Calculated properties

[PBEsol] VW3 (Cmmm, No. 65), +1.6% (010) biaxial strain: lowest Γ-point phonon frequency excluding acoustic modes (imaginary reported as negative) = 90.32 cm⁻¹
[r2SCAN] Li4SrSe2Br2 (P4/mmm, No. 123): computed band gap = 3.10 eV
[GW (G0W0 from PBE)] wurtzite AlN (P63mc), +3.6% uniaxial strain along [11-20], other dimensions held: computed band gap = 5.03 eV [lab value: unstrained AlN (wurtzite, P63mc): band gap = 6.1 eV (single crystal, 1.7 K, optical reflectance plus estimated exciton binding energy)]
[PBEsol] ordered Sn0.25Si0.75O2 (Cmmm, No. 65), ε = +2.4% along [100], all other strain components zero: energy difference ΔE with respect to the unstrained lattice = 7.811 meV/atom, stress along the uniaxial loading direction (positive for tension) = 11.93 GPa